Computed values

Formula, Symmetry, lab value, Functional, Calculated least direct gap [eV], Calculated band gap with spin-orbit coupling [eV], Density [g/cm³], Energy above competing phases [meV/atom]
monoclinic Cu2GeS3, #9, "band gap = 1.59 eV (exciton photoluminescence), density = 4.36 g/cm³", HSEsol, 1.38, 1.38, 4.56, -29